hexagonal CaAg5 in P6/mmm, on the lattice of SrAg5 | PBEsol | DOS at EF 0.393 states/eV per atom
trigonal Ti4Al2CN in P-3m1 | PBEsol | DOS at EF 0.497 states/eV per atom
hexagonal TiMoS4 in P-6m2, at 4 GPa | r2SCAN+rVV10 | DOS at EF 0.246 states/eV per atom
rock-salt TaC, +1.5% uniaxial strain along [111], other dimensions held | LAK | DOS at EF 0.303 states/eV per atom | mean magnitude of the group velocity on the Fermi surface 10.30 10⁵ m/s
rhombohedral FeIr3Sn4 in R3 | RPBE (remark: not the ground state) | DOS at EF 0.617 states/eV per atom | DOS spin polarization near EF -59.03 % | maximum local spin moment 1.862 μ_B
hexagonal MoN in P6_3/mmc, +2% biaxial strain in the (0001) plane, other dimensions held | PBEsol | DOS at EF 0.407 states/eV per atom | E_strained − E_unstrained 19.55 meV per atom | average in-plane stress (σxx + σyy)/2 (tensile > 0) 15.75 GPa
hexagonal MoGeC2 in P6_3mc, at 6 GPa | r2SCAN | DOS at EF 0.203 states/eV per atom
β-MnO2 in P4_2/mnm, +2.4% biaxial strain in the (001) plane, other dimensions held | PW91 | DOS at EF 0.255 states/eV per atom | maximum local spin moment 2.422 μ_B [measured: unstrained MnO2 (rutile, P42/mnm): ordered moment 2.34 μB (for Mn, neutron scattering)]
orthorhombic CoFe in Imma, started as Imma | PBE | DOS at EF 0.657 states/eV per atom | mean magnitude of the group velocity on the Fermi surface 3.866 10⁵ m/s | DOS spin polarization near EF -58.08 % | maximum local spin moment 2.701 μ_B [measured: CoFe (CuZn type, Pm-3m): ordered moment 3 μB (for Fe, ordered state)]
cubic CaGa5 in F-43m | PBE+D3(BJ) | DOS at EF 0.596 states/eV per atom
hexagonal ZrC in P6_3/mmc, at 10 GPa | PBE | DOS at EF 0.147 states/eV per atom
trigonal Ir2TlPb2 in P-3m1 | TPSS | DOS at EF 0.317 states/eV per atom
orthorhombic AuCuSn2 in Imm2 | PBEsol | DOS at EF 0.282 states/eV per atom
tetragonal CdGeS2 in I4/mcm, +3.6% biaxial strain in the (001) plane | LDA | DOS at EF 0.353 states/eV per atom
monoclinic PdNi3Ge4 in Pm | PBE | DOS at EF 0.274 states/eV per atom
MnCoNi6 in P4/mmm, -1.6% biaxial strain in the (001) plane | optB88-vdW | DOS at EF 1.238 states/eV per atom | DOS spin polarization near EF -61.08 % | maximum local spin moment 3.183 μ_B